crystal & symmetry & case & observed & theory & remark & result \\
\hline
sellaite (magnesium difluoride) & - & - & highest zone-centre phonon 511.2 cm⁻¹ (rutile, single crystal, 300 K, Raman spectroscopy) & r2SCAN & without LO-TO splitting & top zone-centre optical mode 526 1/cm \\
BaPtBiO6 & P312 & - & - & PBEsol & - & theoretical band-gap energy 0.00 eV \\
Ag4Co3IrTe8 & R-3m & -2% biaxial strain in the (0001) plane & - & HSE06 & - & volume per atom 25.0 A^3/atom \\
IrAgPtNiAl$_4$ & #47 & - & - & PBEsol & - & Debye temperature derived from elastic moduli 350.6 K \\
magnesium metasilicate ilmenite & - & - & - & AK13 & - & average electron effective mass 0.47 m_e \\
Cu$_7$Sn & #225 & - & - & SevenNet-0 (machine-learned potential) & - & formation energy from the elements 0.06 eV/atom \\
36H-SiC & P3m1 & +4.5% uniaxial strain along [0001] & unstrained SiC (cubic, F-43m): smallest direct gap 6.0 eV (300 K) & HSE06 & - & theoretical smallest direct gap 3.898 eV; ΔE vs. the undeformed cell 34.61 meV/atom; uniaxial tensile stress (negative in compression) 23.25 GPa \\
GaSb & Pa-3 & -0.8% biaxial strain in the (111) plane & - & HSE06 & - & mean density of states in a window of roughly ±0.4 eV centred on E$_F$ 0.082 states/eV per atom \\
Sr$_4$Te$_3$S & #221 & +2% uniaxial strain along [001], other dimensions held & - & PBE0 & - & theoretical band-gap energy 3.50 eV \\
rhombohedral RbK4AgAs2 & R-3m, rhombohedral & - & - & HLE16 & - & average electron effective mass 0.28 m_e \\
Mn3ZnSeTe3 & P3m1 & - & - & r2SCAN & - & maximum site-projected spin moment 4.491 μ_B; median optical excitation energy 4.955 eV \\
Co$_3$Sn$_4$ & #166 & - & - & PBEsol & - & formation energy from the elements 0.00 eV/atom \\
dipalladium silicide (Pd$_2$Si) & #194 & - & - & r2SCAN & - & mean density of states in a window of roughly ±0.2 eV centred on E$_F$ 0.413 states/eV per atom \\
ZnIn$_5$ & #65 & - & - & PBEsol & - & mean density of states in a window of roughly ±0.2 eV centred on E$_F$ 0.415 states/eV per atom \\
Na$_2$LaInSe$_4$ & #10 & - & - & PBEsol & - & lowest zone-centre optic mode frequency (negative when imaginary) 46.73 1/cm \\
Ti$_3$Mo$_2$Cu & #123 & - & - & EAM (force field) & - & modulus of rigidity (Hill average) 67.26 GPa; Young's modulus E in the Hill approximation 174.9 GPa; C$_{11}$ 216.6 GPa; C$_{12}$ 115.3 GPa; C$_{13}$ 116.1 GPa; C$_{33}$ 189.8 GPa \\
cubic Ba$_2$BiTaO$_6$ & #225 & at 10 GPa & - & revTPSS & - & m$_h$* (harmonic average over directions) 0.343 m_e \\
Sb4TeSe3Cl4 & P3m1 & - & - & r2SCAN+D3(BJ) & - & volume per atom 29.4 A^3/atom \\
iron trichloride (FeCl$_3$) & - & 2D sheet & - & r2SCAN+rVV10 & not the ground state & electron affinity 6.56 eV \\
C12H4F4Cl2O2 & P-1 & - & - & r2SCAN+D4 & - & theoretical band-gap energy 1.39 eV \\
PtAuBi$_2$ & #164 & - & - & LDA & - & mean density of states in a window of roughly ±0.2 eV centred on E$_F$ 0.451 states/eV per atom; mean Fermi velocity ⟨v$_F$⟩ 6.624 10⁵ m/s; modulus of rigidity (Hill average) 24.06 GPa; Young's modulus E in the Hill approximation 67.12 GPa; C$_{11}$ 132.9 GPa; C$_{12}$ 99.76 GPa \\
Ru$_8$Ag & #139 & - & - & PBEsol & - & lowest zone-centre optic mode frequency (negative when imaginary) -200.4 1/cm \\
Sn$_2$GeC$_5$ & #44 & - & - & PBEsol & - & mean density of states in a window of roughly ±0.4 eV centred on E$_F$ 0.285 states/eV per atom \\
Hf2MgC & Cmcm & on the lattice of Hf2ZnC & - & r2SCAN & - & mean NN distance 2.324 Å; mean distance between the magnesium site and the 2 closest atoms 2.656 Å \\
PtIn$_2$GeO$_6$ & #146 & +3.6% uniaxial strain along [0001] & - & HSE06 & - & volume per atom 12.0 A^3/atom \\
Mg5SSe4 & Immm & - & - & MACE-MPA-0 (machine-learned potential) & - & formation energy from the elements -1.27 eV/atom \\
Mg$_2$Cd$_3$S$_3$Se$_2$ & #44 & -1% uniaxial strain along [001] & - & r2SCAN & - & average electron effective mass 0.19 m_e \\
K$_5$AgO$_2$Se & #123 & - & - & WC & - & Debye temperature derived from elastic moduli 238.6 K \\
BaSiSb2O8 & C2/m & - & - & SevenNet-0 (machine-learned potential) & - & B$_0$ 52 GPa \\
strontium hexafluoroplumbate(IV) (SrPbF$_6$) & #148 & - & - & DSH & - & theoretical smallest direct gap 7.842 eV \\
GaAlBP3 & Cm & - & - & PET-OMAD-S (machine-learned potential) & - & lowest zone-centre optic mode frequency (negative when imaginary) 117.5 1/cm \\
Nb$_2$Co$_3$Cu & #166 & - & - & LDA & doubtful: it includes the strain energy of another functional's geometry & formation energy from the elements -0.11 eV/atom \\